Simulation summary

[GGA-PBE] In3 Lu1 (Pm-3m, cubic), using the LaIn3 cell parameters: vL (polycrystal) = 2.433 km/s, polycrystalline shear wave velocity = 1.272 km/s, θD^el = 140.2 K [experiment: unstrained In3 Lu1 (AuCu3 type, Pm-3m): Debye temperature = 151 K (single crystal, Bloch-Grüneisen fit to resistivity)]
[GGA-PBE] I6 Pb1 Sr1 Tl2 (C2/m, monoclinic): calculated energy gap = 2.39 eV
[MACE-MPA-0 (machine-learned potential)] ordered Ta0.25Nb0.75P (R-3m, rhombohedral) (remark: without LO-TO splitting): highest phonon wavenumber at q = 0 (without LO–TO splitting) = 371 1/cm
[optB88-vdW] Bi2 Ge1 Te4, atomically thin sheet, biaxially strained in plane by +2% (remark: doubtful): ionization potential (IP) = 4.96 eV
[SevenNet-l3i5 (machine-learned potential)] Ge1 Mn3 Ni3 P2 (P-6, hexagonal): formation energy per atom = -0.50 eV/atom
[LDA] tetragonal WO3 (P4/nmm, tetragonal), (001) in-plane biaxial strain of -1%: atomic volume = 13.5 Å^3/atom [experiment: unstrained WO3 (P4/nmm): volume = 13.83 Å³/atom (diffraction)]
[PET-OMat-S (machine-learned potential)] Al2 Cu1 Ti1 (Pmn2_1, orthorhombic): G_VRH = 56.22 GPa, modulus of elasticity (Hill average) = 144.3 GPa
[HSE06@PBE] NaBSe2 (Amm2): calculated energy gap = 0.99 eV
[rev-vdW-DF2] Pb1 S1 Si2 (Cm, monoclinic), pressure: 1.5 GPa: atomic volume = 21.8 Å^3/atom
[r²SCAN] Ge1 Si1 V1 (Fdd2, orthorhombic), uniaxial ε_[100] = +1.5%, ε⊥ = 0: mean distance to the closest neighbouring atom = 2.510 Å, minimum first-shell coordination distance d_min of Ge = 2.502 Å, maximum first-shell bond length around germanium = 2.797 Å
[GGA-PBEsol] Ge2 W1 (I4/mmm, tetragonal), pressure: 1.5 GPa: calculated energy gap = 0.00 eV
[SevenNet-l3i5 (machine-learned potential)] ordered Cd0.25Zn0.75S0.25Se0.75 (R3m, rhombohedral): formation energy per atom = -0.70 eV/atom
[SevenNet-0 (machine-learned potential)] In2 O7 Os2 (Fd-3m, cubic): formation energy per atom = -1.19 eV/atom
[GGA-PBEsol] Br4 Ca4 Ge1 (P-43m, cubic): atomic volume = 34.5 Å^3/atom
[GGA-PBEsol] InGaAlN3 (P3m1), +2.25% biaxial strain in the (0001) plane: unit-cell parameter a = 3.341 Å, cell length c = 15.85 Å, theoretical density = 5.494 g cm⁻³, mean distance to the closest neighbouring atom = 1.969 Å, minimum first-shell coordination distance d_min of N = 1.886 Å, maximum first-shell bond length around nitrogen = 2.198 Å
[GGA-PBEsol] ordered AlP0.75As0.25 (Pm, monoclinic) (remark: doubtful): average electron effective mass = 0.32 m0
[LDA] β-CuCl: average electron effective mass = 0.20 m0 [experiment: CuCl (cubic (Td), F-43m): electron mass = 0.4 m_e (single crystal)]
[GGA-PBEsol] PtNi3Si4 (Pm), -0.5% biaxial strain in the (001) plane: maximum first-shell bond length around nickel = 2.767 Å, (001) out-of-plane strain = 0.523 %
[EAM (force field)] Ta1 Ti1 W6 (Pmmm, orthorhombic), (001) in-plane biaxial strain of -0.8%: atomic volume = 16.1 Å^3/atom
[GGA-PBE] Cd1 Pb1 Se2 (Cm, monoclinic): hole eff. mass (directional harmonic avg.) = 0.683 m0
[GGA-PBE] HgMgS2 (P3m1), +2% uniaxial strain along [0001]: calculated minimum direct energy gap = 0.734 eV
[PET-MAD-S 1.6 (machine-learned potential)] ordered Sn0.5Ge0.5S (P4/mmm, tetragonal): lowest Γ-point phonon frequency excluding acoustic modes (imaginary reported as negative) = -166.4 1/cm
[LDA] ordered W0.5Mo0.5SSe (P3m1, trigonal), +1% [11-20] uniaxial strain (remark: doubtful): average electron effective mass = 0.52 m0
[GGA-PBE] ordered GeS0.75Se1.25 (C2, monoclinic), (001) in-plane biaxial strain of +2% (remark: doubtful): average electron effective mass = 0.41 m0